DFT results

compound, space group, functional, remark, result, experimental value
BrFeS, "Pmn21, No. 31", r2SCAN+rVV10, -, ρ 3.75 g/cm^3; decomposition energy ΔEd (compound minus competing phases) 93 meV atom⁻¹; atomisation energy per atom 3.70 eV per atom, -
BaSr4O5, R-3m, HSEsol, -, calculated Eg (direct) 4.12 eV; ρ 5.44 g/cm^3; decomposition energy ΔEd (compound minus competing phases) 14 meV atom⁻¹, -
Cu2GeSe3, I-4m2, r2SCAN, -, ΔEf -0.19 eV per atom, "Cu2GeSe3 (Cc): formation enthalpy -173.9 kJ/mol (powder, 298 K, EMF with a solid Cu+ electrolyte)"
ordered HgTe0.5S0.5, "P3221, No. 154", HSE06, -, calculated VBM–CBM gap 1.37 eV, -
LiFe2F6, P321, r2SCAN+U, -, maximum local moment m_max 4.08 μB; magnetization 0.64 T; energetic preference for ferromagnetism over the lowest-lying alternative ordering -17.8 meV per magnetic atom, -
MnO4Os, "I41md, No. 109", r2SCAN+U, -, ρ 8.07 g/cm^3; density of states at the Fermi energy 0.284 per eV per atom, -
BaIr2Si2, "P21/c, No. 14", r2SCAN+rVV10, -, ΔEf -0.94 eV per atom, -
F4Fe2SrTe, "C2, No. 5", r2SCAN+U, -, calculated Eg (direct) 1.70 eV, -
Be4FeMn, "P-3m1, No. 164", r2SCAN, -, bulk modulus 133 GPa, -
PbCO3, R3m, r2SCAN+rVV10, -, net magnetization 0.00 μB/atom, -
BaNi2P2, "I4/mmm, No. 139", r2SCAN, -, V/N 18.4 Å^3/atom, -
Ra2PbCoO6, I4/mmm, r2SCAN+U, -, V/N 14.8 Å^3/atom, -
LaN6Sr3, "R3c, No. 161", r2SCAN, the magnetic order is undecided, maximum local moment m_max 0.25 μB; magnetization 0.23 T; magnitude of the spin polarisation of the Fermi-level density of states 94 %; energetic preference for ferromagnetism over the lowest-lying alternative ordering 1 meV per magnetic atom, -
radium azide (Ra(N3)2), "C2/c, No. 15", r2SCAN, -, ΔEf -0.17 eV per atom, -
CoKO2, "P41212, No. 92", r2SCAN+U, -, ρ 3.53 g/cm^3; decomposition energy ΔEd (compound minus competing phases) 25 meV atom⁻¹, "CoKO2 (tetragonal, P4/nmm): density 3.65 g/cm³ (powder, directly measured, not X-ray density)"
ytterbium oxychloride (YbOCl), "R-3m, No. 166", r2SCAN, -, ρ 6.54 g/cm^3; decomposition energy ΔEd (compound minus competing phases) -101 meV atom⁻¹; atomisation energy per atom 5.12 eV per atom, -